Formula  Space group  System  measured  Theory  Calculated VBM–CBM gap [eV]
Cs$_2$O  #166  -  band gap = 1.65 eV (powder, 4.2 K, optical absorption)  PBE0@PBE  2.50
AuAg  #166  -  -  PW91  0.00
high-temperature clinoenstatite (MgSiO$_3$)  #15  -  MgSiO3 (enstatite, Pbca): band gap = 8.8 eV (300 K, normal-incidence specular reflectance)  HSE06@PBE  6.59
MoPBr  -  freestanding sheet  -  hybrid DFT (HSE06)  0.82
ordered SnS$_{1.25}$Se$_{0.75}$  #156  freestanding sheet, 1L nanosheet  bulk SnS1.25Se0.75 (alloy, P-3m1): optical gap = 1.71 eV (300 K, piezoreflectance)  PBE+D3(BJ)  0.99
PdNb$_2$S$_6$  #12  freestanding sheet, 1L nanosheet  -  vdW-DF-cx  0.00
Sn2PtSSe5  Cm  -  -  r²SCAN+D3(BJ)  1.15
WSSe  #160  -  WSSe (R3m): optical gap = 1.84 eV (film, 1 layer, photoluminescence band centre)  HSE06@PBE  1.26
WS2  P63/mmc  sheet, 3 layers  WS2 (P63/mmc): band gap = 2.56 eV (film, 1 layer, UPS and inverse photoemission)  rev-vdW-DF2  1.21
TiMoS$_4$  #8  -  -  DFT (PBE)  0.00
Li$_3$ZnSn(11-20)  #160  slab thickness = 4.6 Å  -  DFT (PBE)  0.00
CaZrS$_3$(010)  #62  slab thickness = 5.5 Å  -  r²SCAN+D3(BJ)  2.05
α-cristobalite SiO$_2$(100)  -  slab thickness = 7.5 Å  bulk SiO2 (quartz, P3121): band gap = 9.0 eV (approximate)  hybrid DFT (HSE06)  7.58
Cd$_2$HF$_3$  #224  -  -  DFT (PBE)  2.81
Cu$_2$Zn(100)  #12  slab thickness = 7.9 Å  -  DFT (PBE)  0.00
α-SnSe  #62  freestanding sheet, 1L nanosheet  SnSe (alpha phase monolayer, staggered black-phosphorus type, Pnma): band gap = 2.12 eV (monolayer, film, 4.2 K, scanning tunneling spectroscopy)  DFT-LDA  0.92